DFT results

| Compound | Space group | Case | experimental value | Method | Remark | Result |
|---|---|---|---|---|---|---|
| LuHf$_{2}$N$_{2}$ | R$\bar{3}$m, #166 | - | - | PBEsol | - | crystal density 13.03 g/cc; total density of states (TDOS) at E$_{F}$ 0.58 per eV per atom |
| Y$_{3}$Pt$_{4}$In$_{4}$ | Immm, #71 | - | - | PBE | - | net spin moment 0.0 μ_B/atom |
| monoclinic NH4VHCl2 | P21/m | - | - | r2SCAN+rVV10 | - | mean atomic volume 12 A^3/atom |
| NaSbSe2 | Fd-3m | - | - | r2SCAN+rVV10 | the crystal is unstable | energy cost of selenium loss to the elemental solid 0.59 eV per Se atom |
| ZnS$_{2}$O$_{7}$ | C2, #5 | - | - | HSE06 | - | theoretical energy band gap 6.8 eV |
| Sb2O3 | Pnma | - | Sb2O3 (Pccn): band gap = 3.32 eV (powder, UV-Vis diffuse reflectance) | r2SCAN | - | theoretical min. direct gap 3.58 eV |
| Nd$_{2}$MgGe$_{2}$ | P4/mbm, #127 | - | - | PBE | - | enthalpy of formation -0.8 eV per atom |
| trigonal Mg$_{3}$As$_{2}$ | - | - | Mg3As2 (cubic, Ia-3): band gap = 2.6 eV | r2SCAN | - | theoretical energy band gap 1.4 eV |
| TlBaCl$_{3}$ | Pnma, #62 | - | - | PBE | - | theoretical energy band gap 3.3 eV |
| Ra$_{2}$FePdO$_{6}$ | P2/c, #13 | species: O2, start: crystal | - | r2SCAN+U | - | mass of O$_{2}$ liberated in step 1 per unit mass of starting material 1.1 % |
| YCuTeS | Pnma | - | - | HSE06 | - | theoretical min. direct gap 1.70 eV |
| Ba4Ta2O9 | P321 | - | - | r2SCAN | - | enthalpy of formation -3.2 eV per atom |
| CaRhF$_{7}$ | P$\bar{1}$, #2 | - | - | r2SCAN | - | crystal density 3.75 g/cc; energy relative to competing phases 3 meV atom⁻¹; cohesive energy E$_{c}$ 3.97 eV per atom |
| CaLa2S4 | Cmc21 | - | - | r2SCAN | - | enthalpy of formation -2.5 eV per atom |
| Tl$_{2}$MoCl$_{6}$ | I4/mmm, #139 | - | - | r2SCAN+U | - | site magnetic moment (max.) 1.43 μB; μ_0M_s 0.00 T; energy gain of the FM state over the most stable alternative spin configuration -4 meV per magnetic atom |
| Al$_{2}$HfS$_{4}$ | P$\bar{3}$m1, #164 | - | - | an optimally tuned hybrid (PBE-based, with a spin-orbit correction) | - | theoretical E$_{g}$,dir − E$_{g}$,fund (OT hybrid functional) 0.68 eV |
| clinopyroxene NaMnGe$_{2}$O$_{6}$ | - | - | - | r2SCAN+U+rVV10 | - | mean atomic volume 11 A^3/atom |
| Cs$_{2}$AgFe$_{2}$O$_{3}$ | P6$_{3}$/m, #176 | - | - | r2SCAN | - | net spin moment 0.0 μ_B/atom |
| LaIrAs | I4$_{1}$md, #109 | compare: mixture | - | PBE | - | volume per atom (PBE) 22.39 A^3/atom; formation energy (DFT-PBE) -1.018 eV per atom |
| Cs2Hg2I5Br | P1 | - | - | r2SCAN | - | mean atomic volume 48 A^3/atom |
| BeB$_{2}$O$_{3}$F$_{2}$ | R3, #146 | - | - | r2SCAN | - | crystal density 2.93 g/cc; energy relative to competing phases 85 meV atom⁻¹; cohesive energy E$_{c}$ 6.13 eV per atom |
| LiBS2 | Pna21 | - | - | r2SCAN | - | net spin moment 0.0 μ_B/atom |
| K$_{12}$Fe$_{24}$O$_{41}$ | P$\bar{3}$m1, #164 | transition: Curie | - | r2SCAN+U linear response | - | Weiss constant θ from linear-response J$_{ij}$ -860 K |
| Zr2Mn4P3 | P-62m | - | - | r2SCAN | - | enthalpy of formation -0.9 eV per atom |
| Mn3CoAs2 | P4/nmm | - | - | r2SCAN | - | enthalpy of formation -0.3 eV per atom |
| ScVCrB6 | Pmma | - | - | PBE | - | site magnetic moment (max.) 0.91 μB; μ_0M_s 0.00 T; absolute value of the spin polarization at E$_{F}$ 0.0 %; energy gain of the FM state over the most stable alternative spin configuration -13 meV per magnetic atom |
| Cs$_{3}$Tl$_{3}$Cr$_{2}$Te$_{6}$ | P$\bar{6}$2m, #189 | - | - | r2SCAN | - | site magnetic moment (max.) 3.19 μB; μ_0M_s 0.00 T; energy gain of the FM state over the most stable alternative spin configuration -21 meV per magnetic atom |
| Rb3AuTe | P63/m | - | - | r2SCAN+rVV10 | - | enthalpy of formation -0.8 eV per atom |
| Lu$_{2}$Mo$_{3}$O$_{12}$ | P$\bar{4}$, #81 | - | - | r2SCAN+D4 | - | crystal density 6.35 g/cc; energy relative to competing phases 78 meV atom⁻¹ |
| Li4HgAs2 | C2/m | - | - | r2SCAN | - | mean atomic volume 17 A^3/atom |
| scheelite-type SrZnF$_{4}$ | - | - | - | r2SCAN+rVV10 | - | bulk modulus B$_{0}$ 68 GPa |
| HfCo$_{3}$B$_{2}$ | Cmmm, #65 | NM calculation | - | PBE | - | theoretical energy band gap 0.0 eV |